Calculated properties

With MACE-MPA-0 (machine-learned potential), we obtain for a neutral sulfur monovacancy (V_S) (site 1 of 2) in Ge₇S₂SeTe₄ (#8) (42-atom supercell, referenced to the pure elements) an E_f of 1.45 eV. Calculations on CuPdBr₆ (#12) with HSE12 yield a calculated bandgap of 1.63 eV. Calculations on the (100) surface of La3Cu (Pnma) (3.5 Å film) with DFT-PBEsol (remark: doubtful: this method may have relaxed the cell to another structure than the given one) yield an E_vac − EF of 3.07 eV. With HSE06+D3, we obtain for Bi₂SSeCl₂ (#8) a calculated bandgap of 2.10 eV. Calculations on a CuRh₄Hf₅(110) slab (#123) (4.6-Å-thick slab) with optB88-vdW (remark: doubtful) yield a density of electronic states g(E) within roughly 0.2 eV on either side of the Fermi level of 0.731 states/eV per atom. With DFT-HSE06, we obtain for an AlBP₂(100) slab (#31) (8.6-Å-thick slab) a calculated bandgap of 2.12 eV. In experiments on LaNbO4 (C2/c), the optical gap is 4.35 eV (from a fit that allows for excitons, at an unstated temperature, by diffuse reflectance, on a powder). With DD-r2SCANH, we obtain for aluminum replacing niobium (Al_Nb) in tetragonal lanthanum orthoniobate (1 out of 8) (remark: doubtful: the run may have ended in a false, metastable or unconverged electronic or spin state) a calculated largest Eg near the Fermi energy of 4.086 eV and a calculated energy gap between occupied and unoccupied states of 0.000 eV. With OFR2, we obtain for InAgBa₄ (#123) a density of electronic states g(E) within roughly 0.4 eV on either side of the Fermi level of 1.054 states/eV per atom. With DFT-r2SCAN, we obtain for a (110) slab of YTaO₄ (yttrium orthotantalate) (#109) (12.2-Å-thick slab) a surface energy γ of 0.98 J/m². With DFT-r2SCAN, we obtain for a GaRhV₂(100) slab (#139) (8.2-Å-thick slab) a density of electronic states g(E) within roughly 0.2 eV on either side of the Fermi level of 0.912 states/eV per atom. With B3PW91, we obtain for BiInRb₂I₆ (#225) a calculated bandgap of 1.24 eV. With PBEsol+D3, we obtain for a CdMg₂Se₂Te(100) slab (#36) (19.6-Å-thick slab) a calculated direct band gap of 2.151 eV. With r2SCAN+D3(BJ), we obtain for a sheet of W₂S₂SeTe (#8) (2 monolayers) an average electron effective mass of 0.42 mₑ. Calculations on silicon replacing antimony (Si_Sb) in K₄Cu₂SbBi (#38) (1 out of 4) with PBEsol+D3(BJ) (remark: doubtful: it includes the strain energy of another functional's geometry) yield an energy of substitution of 1.75 eV. Calculations on Ca3CuIn3Si2 (P-62m) with DFT (LDA) yield a density of electronic states g(E) within roughly 0.2 eV on either side of the Fermi level of 0.257 states/eV per atom. With PET-OMat-S (machine-learned potential), we obtain for a WSi₂C₃(100) slab (#119) (6.2-Å-thick slab) a surface energy γ of 1.86 J/m². Calculations on GaZr₂N (#166) with DFT-HSE06 yield a calculated bandgap of 0.00 eV. With DFT-HSE06, we obtain for RbNiBr3 (P63/mmc) (remark: not the ground state) a calculated largest Eg near the Fermi energy of 3.284 eV, a calculated energy gap between occupied and unoccupied states of 3.284 eV and a largest on-site spin moment of 1.637 μ_B. Calculations on a neutral aluminum-on-gallium antisite (Al_Ga) (site 2 of 5) in ordered Ga₀.₈₇₅Al₀.₁₂₅Sb (#25) (supercell size: 32 atoms) with RS-DDH+SOC yield a calculated largest Eg near the Fermi energy of 0.406 eV and a calculated energy gap between occupied and unoccupied states of 0.406 eV. Calculations on an Y₈MgS₄(101) slab (#87) (7.3-Å-thick slab) with DFT-HSE06 yield a calculated bandgap of 0.00 eV. Calculations on Y2Se2Te (Immm) with DFT-HSE06 yield an average volume per atom of 32.1 Å^3/atom. Calculations on a Fe₅Si(010) slab (#65) (17.7-Å-thick slab) with N12 yield an E_vac − EF of 4.76 eV. Calculations on Ni₂YCaAs₂ (#194) with mBEEF yield a density of electronic states g(E) within roughly 0.4 eV on either side of the Fermi level of 0.478 states/eV per atom. With MS-PBEl, we obtain for Ru₃V₂Nb₃ (#38) a calculated bandgap of 0.00 eV.